DFT results

* hafnium zirconium tin oxide (HfZrSn2O8) (#16): DFT-PBE (remark: doubtful) hole mass (harmonic mean over directions) 1.727 m_e
* BiTeCl (P63mc), sheet, 3 layers: HSEsol calculated band gap 0.83 eV [lab value: BiTeCl (P63mc): band gap = 0.77 eV (an absorption edge that doping may raise slightly, at 5 K, by infrared transmission, on thin flakes)]
* Pt2STe (010) surface (#11), film 7.5 angstroms in thickness: DFT-PBEsol density of states within about 0.2 eV of the Fermi level 0.432 states/eV per atom
* As, 2D form: DFT-PBE lattice constant a 3.715 Å, lattice constant b 4.642 Å, height between the outermost atoms 2.407 Å
* L11 NiCu (R-3m), (10-10) surface, 5.7 Å film: MACE-MPA-0 (machine-learned potential) surface energy 1.94 J/m²
* CuAlNCl (P3m1): SevenNet-l3i5+D3(BJ) (machine-learned potential) (remark: without LO-TO splitting) highest zone-center phonon frequency 686 cm⁻¹
* 2H-WTe2: DFT (LDA) volume 23.9 Å³ per atom
* Ge2SeTe (#156): DFT (r2SCAN) calculated widest gap near the Fermi level 0.447 eV, calculated gap between filled and empty levels 0.447 eV
* As2S3 (#2), 2D form, layer number N = 1: PBE+D3(BJ) electron affinity 3.47 eV
* indium scandium nitride (In2Sc5N7) (#12): PET-MAD-S 1.6+D3(BJ) (machine-learned potential) formation energy -1.65 eV per atom
* Heusler Ni2MnSn (Fm-3m): DFT-PBE density of states within about 0.2 eV of the Fermi level 0.641 states/eV per atom, mean Fermi velocity 4.557 10⁵ m/s, spin polarisation near the Fermi level -25.79 %, largest spin moment on one atom 3.564 μB
* W4S7Te (#156), neutral tungsten-site vacancy (V_W) (site 3 of 4), supercell size: 36 atoms: GFN1-xTB (tight binding) (remark: doubtful: it relaxed to a cell whose proportions differ from the given one's by over 8%) calculated gap between filled and empty levels 0.000 eV
* SnSSe (Cm), Bi substituting for Sn (next to 3 S and 3 Se), 25% Bi: DFT (LDA) calculated gap between filled and empty levels 0.000 eV
* Ag, (001) film, about 10 Å thick, with Ti for the outermost Ag: DFT-PBEsol net magnetic moment 0.45 μB per atom
* tin rhenium sulfide (SnReS4) (#187), iodine replacing sulfur (I_S) (next to 3 Re), site fraction 1/16: DFT-PBE density of states within about 0.4 eV of the Fermi level 0.450 states/eV per atom
* lacunar spinel Mo4GaS8 (001) surface (#216), film 9.7 angstroms in thickness: DFT (LDA) (remark: doubtful) work function 5.10 eV
* hafnium zirconium carbide (Hf2ZrC3) (#71): PET-OMat-S (machine-learned potential) formation energy -0.97 eV per atom
* BiSbO2Br2, 2D form: DFT (LDA) ionization potential 7.00 eV
* Zn2STe (11-20) surface (#156), film 4.0 angstroms in thickness: PET-MAD-S 1.6 (machine-learned potential) surface energy 0.24 J/m²
* hexagonal close-packed Y (10-11) surface, film 8.2 angstroms in thickness: DFT (r2SCAN) work function 3.20 eV [lab value: Y (hcp, P63/mmc): work function = 3.1 eV (polycrystal)]
* Sn3GeSi2 (#156), neutral tin-site vacancy (V_Sn) (next to 3 Ge and 1 Sn), 24-site supercell, all Δμ = 0 relative to the elemental phases: DFT-PBE (remark: doubtful) formation energy 2.12 eV
* anosovite-type Ta3N5 (001) surface, film 15.4 angstroms in thickness: DFT (LDA) (remark: doubtful: it includes the strain energy of another functional's geometry) surface energy 2.20 J/m²
* GeSb2Se4 (#160), neutral antimony-site vacancy (V_Sb) (site 2 of 2), supercell size: 28 atoms: MS2 calculated widest gap near the Fermi level 0.291 eV, calculated gap between filled and empty levels 0.000 eV
* scandium aluminum oxide (ScAl3O6) (#146): DFT-PBEsol density 3.992 g/cm³, mean distance to the nearest neighbour 1.887 Å, lattice constant a 4.918 Å, lattice constant c 13.22 Å, mean distance from Al to its 6 nearest neighbours 1.930 Å